First-principles data

Task: estimate the r²SCAN result for KNaCoFe2O5 (space group P21).
Answer: calculated lowest direct bandgap 1.19 eV

Q: What does r²SCAN give for CoF3 (space group C2)?
A: The calculated lowest direct bandgap is 1.08 eV.

Task: estimate the r²SCAN result for Fe1 O2 Rb3 (space group P4_2/mnm).
Answer: calculated lowest direct bandgap 1.75 eV

Q: What does r²SCAN give for KGd4N4F (space group I4/m)?
A: The calculated lowest direct bandgap is 0.94 eV.

Q: What does HSE06 give for Hf1 Lu1 O6 Ta1 (space group P-1)?
A: The calculated lowest direct bandgap is 5.86 eV.

Task: estimate the r2SCAN+U result for Ba1 Co1 F4 (space group Cmc2_1).
Answer: calculated lowest direct bandgap 3.96 eV

Q: What does HSE06 give for Cr1 F4 Rb2 (space group P4/mmm)?
A: The calculated lowest direct bandgap is 4.32 eV and the crystallographic density Dx is 3.24 g/cm³.

Task: estimate the HSE06 result for N3 Ta1 Zr1 (space group Pnma).
Answer: calculated lowest direct bandgap 2.08 eV

Task: estimate the HSE06 result for Mg2 Na3 O6 Sb1 (space group C2/m).
Answer: calculated lowest direct bandgap 5.28 eV

Q: What does GGA-PBE give for Br1 Cl4 Cr2 Rb1 (space group P4/mmm)?
A: The calculated lowest direct bandgap is 0.99 eV.

Task: estimate the r2SCAN+rVV10 result for Cs2AuBrF8 (space group Immm).
Answer: calculated lowest direct bandgap 2.70 eV

Task: estimate the HSE06 result for Ag1 P2 S6 Sc1 (space group P-31c).
Answer: calculated lowest direct bandgap 2.98 eV

Task: estimate the r2SCANh result for tetragonal bismuth oxybromide.
Answer: calculated lowest direct bandgap 3.49 eV, crystallographic density Dx 7.75 g/cm³ and energy relative to competing phases -64 meV atom⁻¹
Experiment gives it a smallest direct gap of 3.0 eV (293 K, optical absorption) and a density of 8.082 g/cm³ (tetragonal, 288 K).

Task: estimate the HSE06 result for Ruddlesden-Popper Ba3Zr2S7 (space group I4/mmm).
Answer: calculated lowest direct bandgap 1.57 eV
As measured, Ba3Zr2S7 (P42/mnm) has a band gap of 1.28 eV (single crystal, 295 K, photoluminescence peak).

Task: estimate the HSE06 result for O3 Ta1 Tl1 (space group I4_1md).
Answer: calculated lowest direct bandgap 2.22 eV

Task: estimate the r2SCAN+rVV10 result for chromium vanadate (space group Cc).
Answer: calculated lowest direct bandgap 0.62 eV